We ran HSE06 fit to orders on NiO [Fm-3m] (transition: Néel) and found that its mean-field Néel temperature by the fit to orders in HSE06 is 439 K, its Curie-Weiss temperature by the fit to orders in HSE06 is -401 K, its magnon bandwidth by the fit to orders in HSE06 is 119 meV and its magnon speed by the fit to orders in HSE06 is 40.5 km/s. Experimentally, NiO (Fm-3m) has a Curie-Weiss temperature of -1310 K and a highest magnon energy of 117 meV (roughly, at 78 K, by inelastic neutron scattering, on a crystal with four domains).
We ran HSE06 fit to orders on CoAl2O4 [Fd-3m] (transition: Néel) and found that its mean-field Néel temperature by the fit to orders in HSE06 is 24 K, its Curie-Weiss temperature by the fit to orders in HSE06 is -52 K, its magnon bandwidth by the fit to orders in HSE06 is 3 meV and its magnon speed by the fit to orders in HSE06 is 0.3 km/s. In the lab, it shows a Curie-Weiss temperature of -89 K (spinel, 4% inversion).